Compound  Space group  Case  expt.  Functional  Mean atomic volume [A^3/atom]
CaMg2Sb2  P-3m1  (0001) plane strained biaxially by +0.75%  unstrained CaMg2Sb2 (P-3m1): volume = 28.51 Å³/atom (diffraction)  MS2  28.7
Ni3Cu5  P2/m  (010) plane strained biaxially by +0.75%  -  revPBE  11.9
Li2GaAlO4  C2221  (001) plane strained biaxially by +1%  -  PBE  11.3
CoNi3Si8  Imma  -  -  LDA  12.5
Ge2SSe3  C2  (001) plane strained biaxially by +1.2%  -  SevenNet-0 (machine-learned potential)  28.6
Ba  Im-3m  -  volume = 62.50 Å³/atom (5 K, diffraction)  PET-MAD-S 1.6 (machine-learned potential)  63.0
Sn3Si5  P3m1  -  -  GFN1-xTB (tight binding)  25.6
NbMo  Cmmm  -  -  rSCAN  16.8
Ru3Ti  Immm  -  -  PET-MAD-S 1.6 (machine-learned potential)  14.1
CdHg4Te5  R3m  -  -  Stillinger-Weber (force field)  33.8
Pt2GeSi  Pmn21  (001) plane strained biaxially by +1.5%  -  PBE  16.4
orthorhombic PtSi  Pnma  (001) plane strained biaxially by -1.5%  unstrained PtSi (Pnma): volume = 14.95 Å³/atom (diffraction)  PBEsol  14.7
Ba3Ti2SnO9  Pmm2  +1.6% uniaxial strain along [100]  -  PBE  14.0
Cs2Se  P63/mmc  -  -  LDA  37.8
In5AlP6  P3m1  -  -  PBE  25.4
LiGa3  Pm-3m  -  -  PBEsol  15.9
BiSbTe3  Cc  -  -  PET-MAD-S 1.6 (machine-learned potential)  35.4
TiMoN2  P-6m2  (0001) plane strained biaxially by +2%  -  PBEsol  10.0
ZrCl4  P2/c  (010) plane strained biaxially by +2.4%  unstrained ZrCl4 (P2/c): volume = 27.82 Å³/atom (diffraction)  PBE+D3(BJ)  28.4
Y2HfTiO7  Cm  under an applied pressure of 2.5 GPa  -  PBE  12.7
AsSbNP  P3m1  -  -  PBE+D3(BJ)  20.2
InGaPAs  R3m  (0001) plane strained biaxially by -0.75%  -  PBE  24.8
LaRu3Si2  P6/mmm  (0001) plane strained biaxially by -0.8%  unstrained LaRu3Si2 (P63/m): volume = 16.55 Å³/atom (diffraction)  PBE  16.9
cubic perovskite SrSnO3  -  -  SrSnO3 (Pnma): volume = 13.13 Å³/atom (diffraction)  PET-OMat-S+D3(BJ) (machine-learned potential)  13.7